{"formula": "trigonal PdK2C2", "sg": "#164", "xc": "vdW-DF-cx", "calculated minimum direct band gap [eV]": 1.544, "experiment": "smallest direct gap 2.55 eV (powder, diffuse reflectance)"}
{"formula": "rhombohedral Ni3Co3FeMn", "sg": "#166", "case": "(0001) in-plane biaxial strain of -0.8%", "xc": "DFT-PBEsol", "density of states within about 0.2 eV of the Fermi energy [states/eV per atom]": 1.217, "spin polarisation in the vicinity of the Fermi level [%]": -6.80, "highest spin magnetic moment among all atomic sites [μ_B]": 2.676, "E(ε) − E(0) [meV atom⁻¹]": 2.177, "mean biaxial stress (tension positive) [GPa]": -3.989}
{"formula": "tetragonal ordered Mg0.5Zn0.5Au3", "sg": "#123", "xc": "PET-OMAD-S (machine-learned potential)", "isotropic shear modulus μ (Hill approximation) [GPa]": 26.25, "polycrystalline Young's modulus (Hill) [GPa]": 74.07, "C11 [GPa]": 165.6, "C12 [GPa]": 125.4, "C13 [GPa]": 124.5, "C33 [GPa]": 168.3}
{"formula": "C3Si5", "sg": "Pmm2", "xc": "DFT-PBEsol", "ΔE_f [eV/atom]": 0.50}
{"formula": "orthorhombic WVC2", "sg": "#25", "xc": "AM05", "remark": "doubtful: it includes the strain energy of another functional's geometry", "ΔE_f [eV/atom]": -0.16}
{"formula": "FePd", "sg": "C2/m", "xc": "DFT-PBE", "remark": "without LO-TO splitting", "highest-frequency Γ mode without LO–TO splitting [cm⁻¹]": 264}
{"formula": "tetragonal Pd2Pt", "sg": "#139", "xc": "SevenNet-0 (machine-learned potential)", "volume [Å³ per atom]": 15.5}
{"formula": "Ca3In", "sg": "Fm-3m", "case": "-2% biaxial strain in the (001) plane", "xc": "DFT-PBEsol", "volume [Å³ per atom]": 30.8}
{"formula": "γ-CuBr", "sg": "F-43m", "xc": "PET-OMat-S (machine-learned potential)", "volume [Å³ per atom]": 23.2, "experiment": "volume 23.09 Å³/atom (diffraction)"}
{"formula": "cubic AgW", "sg": "#221", "xc": "DFT-PBE", "unit cell dimension a [angstrom]": 3.214, "ρ_calc [g/cm3]": 14.59, "average distance from each atom to its closest neighbor [angstrom]": 2.783, "minimum first-shell coordination distance d_min of W [angstrom]": 2.783, "maximum first-shell bond length around tungsten [angstrom]": 2.783}
{"formula": "silicon tetrafluoride", "case": "two-dimensional crystal", "xc": "DFT-PBE", "E_vac − E_CBM [eV]": 4.06}
{"formula": "AlLuO3", "sg": "P3m1", "case": "on the lattice of ScLuO3", "xc": "DFT-PBEsol", "calculated energy band gap [eV]": 2.14}
{"formula": "NiY2O4", "sg": "I4/mmm", "xc": "DFT-r2SCAN", "ΔE_f [eV/atom]": -2.93}
{"formula": "tetragonal chromium niobate", "sg": "#119", "case": "(001) in-plane biaxial strain of +3%", "xc": "DFT-r2SCAN", "volume [Å³ per atom]": 12.4}
{"formula": "rhombohedral ordered KCl0.75Br0.25", "sg": "#166", "case": "(0001) in-plane biaxial strain of +2%", "xc": "DFT-r2SCAN", "average electron effective mass [mₑ]": 0.44}
{"formula": "rhombohedral carbon", "sg": "#166", "case": "(0001) in-plane biaxial strain of -1.2%", "xc": "vdW-DF2", "E(ε) − E(0) [meV atom⁻¹]": 9.391, "mean biaxial stress (tension positive) [GPa]": -14.33}
{"formula": "TaS2", "case": "sheet", "xc": "SevenNet-l3i5 (machine-learned potential)", "ΔE_f [eV/atom]": -1.06}
{"formula": "TiW3", "sg": "Ama2", "xc": "optB88-vdW", "volume [Å³ per atom]": 16.3}
{"formula": "tetragonal SnHgCdSe4", "sg": "#82", "xc": "PBE0", "calculated energy band gap [eV]": 1.79}
{"formula": "tetragonal Hf2CaBaO6", "sg": "#107", "xc": "PW91", "average electron effective mass [mₑ]": 0.59}
{"formula": "BiSb3Se6", "case": "two-dimensional crystal", "xc": "DFT-PBEsol", "unit cell dimension a [angstrom]": 4.025, "lattice constant b [angstrom]": 6.982, "average distance from each atom to its closest neighbor [angstrom]": 2.805, "distance between the outermost atomic planes [angstrom]": 6.900}
{"formula": "Si2GeO6", "sg": "C222", "case": "-2% uniaxial strain along [100]", "xc": "DFT-PBEsol", "average electron effective mass [mₑ]": 0.54}
{"formula": "trigonal Cd2AsCl", "sg": "#156", "case": "(0001) in-plane biaxial strain of -2.4%", "xc": "DFT-PBE", "unit cell dimension a [angstrom]": 4.384, "c-axis length [angstrom]": 7.217, "ρ_calc [g/cm3]": 4.633, "average distance from each atom to its closest neighbor [angstrom]": 2.617, "minimum first-shell coordination distance d_min of As [angstrom]": 2.553, "maximum first-shell bond length around arsenic [angstrom]": 2.563}
{"formula": "2H-germanium", "xc": "vdW-DF-cx", "bulk modulus B [GPa]": 62, "experiment": "Ge (Fd-3m): bulk modulus 74.9 GPa (298 K)"}